{"compound": "Mg3HgZn4Te8", "space_group": "P3m1", "system": "Cu substituting for Zn (site 1 of 4), 1 in 12", "method": "optPBE-vdW", "calculated max. energy gap near EF [eV]": 0.486, "calculated E_gap (HOMO-LUMO) [eV]": 0.000}
{"compound": "Cu1 O8 P2 Zn2", "space_group": "P-1", "system": "mercury-for-zinc substitution (Hg_Zn), 1 out of 4", "method": "DD-r²SCANH", "remark": "doubtful", "calculated max. energy gap near EF [eV]": 5.288}
{"compound": "indium gallium phosphide In5Ga2P7", "space_group": "P1", "system": "tin-for-indium substitution (Sn_In) (site 3 of 5), 1 out of 10", "method": "HSE", "calculated max. energy gap near EF [eV]": 1.326, "calculated E_gap (HOMO-LUMO) [eV]": 0.000}
{"compound": "scandium bismuth oxide ScBiO4", "space_group": "Cmmm", "system": "yttrium-for-scandium substitution (Y_Sc), 1 out of 4", "method": "DD-r²SCANH", "remark": "doubtful", "calculated max. energy gap near EF [eV]": 2.195}
{"compound": "cesium mercury indium telluride CsHg2InTe4", "space_group": "I222", "system": "neutral missing cesium atom (v_Cs), 32 atoms per supercell", "method": "HSE", "remark": "doubtful: the k-mesh, or the interpolation on it, may be too coarse", "calculated max. energy gap near EF [eV]": 1.897, "calculated E_gap (HOMO-LUMO) [eV]": 0.116}
{"compound": "As1 In6 P2 Sb3", "space_group": "Pmm2", "system": "neutral arsenic-on-phosphorus antisite (As_P) (site 2 of 2), 24 atoms per supercell", "method": "PBE0", "calculated max. energy gap near EF [eV]": 0.777, "calculated E_gap (HOMO-LUMO) [eV]": 0.777}
{"compound": "SnZnSe2", "space_group": "Pmmn", "system": "neutral Se vacancy (4-fold site), 32-atom cell", "method": "PBE0", "calculated max. energy gap near EF [eV]": 0.921, "calculated E_gap (HOMO-LUMO) [eV]": 0.921}
{"compound": "lanthanum molybdenum oxide La6MoO12", "space_group": "R-3", "system": "phosphorus-for-oxygen substitution (P_O) (next to 4 La), 1 out of 24", "method": "GGA-PBEsol", "remark": "doubtful", "calculated max. energy gap near EF [eV]": 0.741}
{"compound": "InGa4AlP6", "space_group": "C2", "method": "r²SCAN+D3(BJ)", "calculated max. energy gap near EF [eV]": 1.854, "calculated E_gap (HOMO-LUMO) [eV]": 1.854}
{"compound": "yttrium scandium indium nitride YSc5InN7", "space_group": "R3m", "method": "r²SCANh", "calculated max. energy gap near EF [eV]": 1.282, "calculated E_gap (HOMO-LUMO) [eV]": 1.282}
{"compound": "gallium aluminum antimonide Ga2AlSb3", "space_group": "Cm", "method": "r²SCAN", "calculated max. energy gap near EF [eV]": 0.584, "calculated E_gap (HOMO-LUMO) [eV]": 0.584}
{"compound": "Cd3STe2", "space_group": "P3m1", "system": "Ag substituting for Cd (next to 1 S and 3 Te), 8.33% Ag", "method": "DD-r²SCANH", "remark": "doubtful", "calculated max. energy gap near EF [eV]": 0.924, "cell spin magnetic moment [μ_B]": 0.000, "largest local magnetic moment (spin contribution) [μ_B]": 0.000}
{"compound": "barium strontium calcium selenide Ba2SrCaSe4", "space_group": "P2/m", "method": "PBEsol+D3", "calculated max. energy gap near EF [eV]": 1.814, "calculated E_gap (HOMO-LUMO) [eV]": 1.814}
{"compound": "RbCl2", "space_group": "I4/mmm", "system": "neutral Rb interstitial, 30-atom cell", "method": "HSE", "remark": "doubtful: the run may have ended in a false, metastable or unconverged electronic or spin state", "calculated max. energy gap near EF [eV]": 2.257, "calculated E_gap (HOMO-LUMO) [eV]": 0.000, "largest local magnetic moment (spin contribution) [μ_B]": 0.128}
{"compound": "Al2 As3 In2 P1", "space_group": "P-4m2", "method": "HSE", "calculated max. energy gap near EF [eV]": 1.660, "calculated E_gap (HOMO-LUMO) [eV]": 1.660}
{"compound": "At1 H4 N1", "space_group": "P-43m", "system": "arsenic-for-nitrogen substitution (As_N), 1 out of 8", "method": "DD-RSH-CAM", "calculated max. energy gap near EF [eV]": 4.482, "calculated E_gap (HOMO-LUMO) [eV]": 4.482}
{"compound": "chalcopyrite CdSnP2", "space_group": "I-42d", "system": "nickel-for-cadmium substitution (Ni_Cd), Ni doping level: 25%", "method": "HSE", "calculated max. energy gap near EF [eV]": 0.340, "calculated E_gap (HOMO-LUMO) [eV]": 0.000, "experiment": "undoped CdSnP2 (I-42d): band gap = 1.17 eV"}
{"compound": "manganese sulfide MnS", "space_group": "I-4m2", "system": "chromium-for-manganese substitution (Cr_Mn), 1 out of 16", "method": "r²SCAN+rVV10", "remark": "doubtful: the run may have ended in a false, metastable or unconverged electronic or spin state", "calculated max. energy gap near EF [eV]": 1.247, "calculated E_gap (HOMO-LUMO) [eV]": 0.000}
{"compound": "Ca2VO3", "space_group": "Immm", "system": "neutral V vacancy, 36-atom cell", "method": "DD-RSH-CAM", "remark": "doubtful", "calculated max. energy gap near EF [eV]": 1.770}
{"compound": "Mg1 S5 Te1 Zn5", "space_group": "P3m1", "system": "arsenic-for-sulfur substitution (As_S) (site 5 of 5), 1 out of 15", "method": "HSE", "calculated max. energy gap near EF [eV]": 1.620, "calculated E_gap (HOMO-LUMO) [eV]": 0.000}
{"compound": "Ruddlesden-Popper K3Zn2F7", "system": "strontium-for-potassium substitution (Sr_K) (12-fold site), 1 out of 6", "method": "HSE", "calculated max. energy gap near EF [eV]": 6.095, "calculated E_gap (HOMO-LUMO) [eV]": 0.000}
{"compound": "Cu2CdSiS4", "space_group": "Pmn21", "system": "Au substituting for Cd, 1 in 4", "method": "r²SCAN", "calculated max. energy gap near EF [eV]": 1.516, "calculated E_gap (HOMO-LUMO) [eV]": 0.000, "experiment": "undoped Cu2CdSiS4 (orthorhombic, Pmn21): band gap = 2.45 eV"}
{"compound": "beryllium gallium aluminum telluride BeGaAlTe4", "space_group": "I-4", "method": "r²SCAN-L", "calculated max. energy gap near EF [eV]": 1.294, "calculated E_gap (HOMO-LUMO) [eV]": 1.294}
{"compound": "hafnium zirconium selenide HfZr3Se8", "space_group": "R-3m", "system": "neutral interstitial zirconium (Zr_i), 24 atoms per supercell", "method": "HSE06+D3(BJ)", "calculated max. energy gap near EF [eV]": 0.494, "calculated E_gap (HOMO-LUMO) [eV]": 0.000}
{"compound": "hafnium nickel silicide HfNiSi", "space_group": "R-3m", "system": "zirconium-for-hafnium substitution (Zr_Hf) (10-fold site), Zr doping level: 25%", "method": "r²SCAN+SOC", "calculated max. energy gap near EF [eV]": 0.301, "calculated E_gap (HOMO-LUMO) [eV]": 0.301}
{"compound": "NaHf2N3", "space_group": "P-3m1", "system": "Ag substituting for Na, 1 in 4", "method": "HSE12s+SOC", "calculated max. energy gap near EF [eV]": 2.791, "calculated E_gap (HOMO-LUMO) [eV]": 2.791}
{"compound": "P1 Rb6 Te5 Zn3", "space_group": "P-1", "system": "pair in the close arrangement", "method": "HSE", "calculated max. energy gap near EF [eV]": 1.841, "calculated E_gap (HOMO-LUMO) [eV]": 1.841, "E(pair) − E(isolated defects) [eV]": -0.506}
{"compound": "davemaoite (CaSiO3)", "space_group": "Pm-3m", "method": "AM05", "calculated max. energy gap near EF [eV]": 3.804, "calculated E_gap (HOMO-LUMO) [eV]": 3.804}
{"compound": "Mg1 Se1 Te3 Zn3", "space_group": "Pmm2", "method": "PBEsol0", "calculated max. energy gap near EF [eV]": 2.718, "calculated E_gap (HOMO-LUMO) [eV]": 2.718}
{"compound": "RaSr3S4", "space_group": "Cmmm", "system": "neutral Ra vacancy, 32-atom cell", "method": "r²SCAN", "calculated max. energy gap near EF [eV]": 2.902, "calculated E_gap (HOMO-LUMO) [eV]": 0.000}
{"compound": "lithium oxide Li2O", "space_group": "Fm-3m", "system": "manganese-for-lithium substitution (Mn_Li), 1 out of 32", "method": "r²SCAN+rVV10", "remark": "doubtful: the run may have ended in a false, metastable or unconverged electronic or spin state", "calculated max. energy gap near EF [eV]": 2.815, "calculated E_gap (HOMO-LUMO) [eV]": 0.000, "experiment": "undoped Li2O (Fm-3m): band gap = 8.0 eV (single crystal)"}
{"compound": "InGaO3 II", "system": "gadolinium-for-indium substitution (Gd_In), 1 out of 6", "method": "HSE", "calculated max. energy gap near EF [eV]": 3.401, "calculated E_gap (HOMO-LUMO) [eV]": 3.401, "cell spin magnetic moment [μ_B]": 7, "largest local magnetic moment (spin contribution) [μ_B]": 6.929, "experiment": "undoped InGaO3 (β-Ga2O3 type, C2/m): band gap = 3.3 eV (approximate)"}